DFT results

Al4TeSeS2 (P3m1) | rSCAN | theoretical smallest direct gap: 1.643 eV
Fe3Ni2 (P4/mmm) | vdW-DF-cx | net moment: 1.69 μB per atom [lab value: Fe0.6Ni0.4 (alloy, Fm-3m): saturation moment per atom 1.78 μB (magnetisation)]
platinum monosulfide (P42/mmc), +0.75% biaxial strain in the (001) plane | PET-MAD-S 1.6 (machine-learned potential) | volume: 18.8 Å³ per atom [lab value: unstrained PtS (P42/mmc): volume 18.36 Å³/atom (diffraction)]
Sc6BSnSi (P-6) | PET-OMat-S (machine-learned potential) | lowest optical phonon at the zone centre (negative if imaginary): 81.34 cm⁻¹
SnPbBa2O6 (P4/mmm) | GGA-PBEsol | energy of formation: -2.06 eV per atom
NiP (P63/mmc) | GGA-PBEsol | volume: 12.1 Å³ per atom [lab value: NiP (Pbca): volume 12.72 Å³/atom (diffraction)]
WSSe, nanosheet, -1.5% biaxial strain in its plane | GGA-PBE (remark: doubtful) | electron affinity: 3.98 eV
VWO5 (Amm2) | PBE+rVV10L | net moment: 0.11 μB per atom
SiWN2 (P3m1) | GGA-PBE | volume: 10.6 Å³ per atom
akimotoite (magnesium metasilicate) (R-3), -3% biaxial strain in the (0001) plane | rigid-ion Morse (force field) | energy relative to the unstrained cell: 27.23 meV/atom | mean in-plane stress, positive in tension: -16.61 GPa
HfSiCSn (P3m1) | SevenNet-l3i5 (machine-learned potential) | lowest optical phonon at the zone centre (negative if imaginary): 62.11 cm⁻¹
WCrN2 (Pmm2), +2% uniaxial strain along [010] | GGA-PBE | theoretical band gap: 0.00 eV
PAsO4 (Cmcm) | SevenNet-0 (machine-learned potential) (remark: without LO-TO splitting) | top optical phonon: 1035 cm⁻¹
Sn2Cu3Ag3 (Pmm2) | r²SCAN | energy of formation: 0.10 eV per atom
SnPb4Se5 (I4/mmm) | PET-OMat-S (machine-learned potential) | volume: 29.6 Å³ per atom
In6N5P (P3m1), +1.6% biaxial strain in the (0001) plane | GFN1-xTB (tight binding) | energy relative to the unstrained cell: 3.314 meV/atom | mean in-plane stress, positive in tension: 1.784 GPa